Simulation summary

| crystal | symmetry | case | experimental value | theory | remark | result |
|---|---|---|---|---|---|---|
| (1 1 1)-oriented bcc indium metal surface | - | t_film = 20.4 Å | In (I4/mmm): mean surface energy 0.63 J/m² (generally measured just below melting point) | GGA-PBEsol | doubtful | surface energy per unit area 0.40 J/m² |
| In4AlSb5 | R3m | (11-20) surface, 9.1 Å film | - | GGA-PBEsol | - | conduction band minimum below the vacuum level 3.93 eV |
| cuprostibite (dicopper antimonide) | - | - | volume 16.28 Å³/atom (diffraction) | MACE-MPA-0 (machine-learned potential) | - | V/N 16.5 A^3/atom |
| C (carbon) | Fd-3m | Si substitutional (Si_C), substituted fraction x = 1/32 | - | WC | doubtful: it includes the strain energy of another functional's geometry | ΔE_sub 3.88 eV |